Simulation summary

La4O4SSe (P2/m)
functional: RPBE
theoretical Eg^dir: 2.940 eV

Ga2AlN3 (P63mc)
functional: PBE+D4
theoretical Eg^dir: 2.506 eV
observed: Ga2AlN3 (alloy, P63mc): band gap = 4.09 eV (film, photoluminescence peak)